First-principles data

AlN, temperature: 300, grain: 20 by HSE06 hybrid DFT => lattice thermal conductivity along the c axis at 300 K (BTE, HSE06) 312.06 W/(m·K); vs measured: thermal conductivity = 170 W/(m K) (manufacturer's data)
Te₃Se₃ in R-3 by r2SCAN meta-GGA => heat of formation 0.01 eV per atom
Ca3Sc2Ge3O12 in Ia-3d, temperature: 300 by Boltzmann equation in PET-MAD, on a structure that the potential relaxed and DFT didn't => relative coherence contribution to the lattice thermal conductivity at 300 K (BTE, machine-learned potential) 18.33 %, relative weight of the four-phonon channel in the scattering of phonons that carry heat, from MLIP-based Boltzmann transport at 300 K 4.1 %, phonon mean-free-path at a normalised accumulated thermal conductivity of 0.5 at 300 K (Peierls–Boltzmann equation, ML interatomic potential) 50.4 nm, a-axis lattice thermal conductivity at 300 K (BTE, machine-learned potential) 5.45 W/(m·K), b-axis lattice thermal conductivity at 300 K (machine-learned interatomic potential, phonon BTE) 5.45 W/(m·K), lattice contribution to the c-axis thermal conductivity at 300 K from Boltzmann transport theory with a machine learning potential (MLP) 5.45 W/(m·K)
fluorite-type CuAl2 in Fm-3m by DFT (PBEsol) => incompressibility 106 GPa; vs measured: CuAl2 (I4/mcm): bulk modulus = 113.4 GPa (4.2 K, ultrasonic pulse-echo)
PdIn in Pm-3m by r2SCAN+rVV10 => incompressibility 142 GPa
SiC in Pbca by a fit to the RPA's screening (on r2SCAN's bands) => inverse range of the dielectric screening 1.41 Å⁻¹
La3Au3Bi2Sb2 in I213, temperature: 900, bands: hse06 by Boltzmann transport with scattering in proportion to the density of states (r2SCAN's bands fitted to HSE06's, without spin-orbit coupling) => Seebeck coefficient α (no doping, 900 K, 1/τ ∝ DOS) -456 μV K⁻¹
Pt2Cu4Zn in C2/m by r2SCAN meta-GGA => mean atomic volume 12.9 A^3/atom
YTiRuO₆ in Pna2₁ by r2SCAN meta-GGA => D_calc 5.41 g cm⁻³, signed distance to the hull of all other phases (positive above) -21 meV/atom, atomisation energy per atom 6.24 eV per atom
ScZrN₂ in P4₂/mmc by phonons alone in r2SCAN, at 300 K => electron mean free path λ at 300 K (r2SCAN, with any SOC correction) 9.7 nm, phonon-limited electrical resistivity at 300 K 12.19 μΩ-cm
CdIn₃AsSe₄ in P1 by r2SCAN+rVV10 (remark: without LO-TO splitting) => maximum zone-center phonon frequency (no LO-TO splitting) 230 cm-1
inverse spinel MgIn₂S₄ in Imma, bands: hse06, direction: fastest, kelvin: 300, field: 100, length: 50, mass: 0.22, screening: 0.124 by ensemble Monte Carlo (on r2SCAN's valleys corrected by HSE06, with an input set by hand) (remark: with an input chosen by hand) => electron peak velocity v_peak 1.63 10⁷ cm/s, E-field to attain 90% of max. electron velocity 130 kV/cm, field E_peak of maximum electron drift velocity 180 kV/cm, relative decrease in electron velocity between the peak-velocity field and twice that field 23 %, v_drift (electrons, F = 100 kV/cm) 1.21 10⁷ cm/s, average electron energy at 100 kV/cm 0.084 eV
gamma-P₃N₅ by r2SCAN+rVV10 => total magnetic moment per atom 0.00 Bohr magnetons per atom
MgH₂ in P-3m1 by HSE06 hybrid DFT => calculated minimum vertical gap between the valence and conduction bands 5.91 eV
CaGe₅(P₂Se₆)₃ in Pc by r2SCAN+rVV10 => D_calc 4.45 g cm⁻³, signed distance to the hull of all other phases (positive above) 51 meV/atom, atomisation energy per atom 3.38 eV per atom
CdTiN₂(0 1 0) surface in Pna2₁ by r2SCAN meta-GGA => surface energy σ 1.69 J/m^2
KGaAl₂SnP₄ in P6₃mc by r2SCAN+rVV10 => total magnetic moment per atom 0.00 Bohr magnetons per atom
La₃Cu₃Sb₄ in I-43d, temperature: 300, bands: hse06, carriers: electrons, doping: 19 by strained cells' levels (r2SCAN, without spin-orbit coupling) => deformation potential constant E_1 for electrons 1.5 eV
Ag2MgGeO4 in I-4 by r2SCAN meta-GGA => incompressibility 103 GPa
MgSnO2F2 in Pmma, element: Sn by r2SCAN, harmonic => min ω_opt(Γ) (r2SCAN, < 0 if imaginary) 58 cm-1, highest Γ-point phonon frequency without LO-TO splitting (r2SCAN) 784 cm-1, ω_min at cell-doubling q-points (r2SCAN, negative if imaginary) 24 cm-1, r²SCAN minimum phonon frequency (negative if imaginary, otherwise set to 0) 0 cm-1, highest frequency in the r²SCAN phonon dispersion 785 cm-1, average phonon frequency ⟨ω⟩ calculated with r2SCAN 349 cm-1
AuSe in C2/m by r2SCAN+D4 => incompressibility 29 GPa
NiBe₆ in R-3 by r2SCAN meta-GGA => heat of formation -0.13 eV per atom
NaHf₅Al₄C₈ in R-3m by r2SCAN meta-GGA => mean atomic volume 12.4 A^3/atom
Mg₄RhPd in P4/nbm by r2SCAN meta-GGA => heat of formation -0.47 eV per atom